DFT results

Calculations on L21 TiNi2Ga with DFT-PBEsol yield an average volume per atom of 12 A^3/atom. Measurements on it find a volume of 12.71 Å³/atom (diffraction). Calculations on Cs2PbCl6 (cesium hexachloroplumbate(IV)) (Fm-3m) (-2.4% biaxial strain in the (001) plane) with PET-MAD-S 1.6+D3(BJ) (machine-learned potential) yield an average volume per atom of 30 A^3/atom. Measurements on unstrained Cs2PbCl6 (Fm-3m) find a volume of 31.39 Å³/atom (diffraction).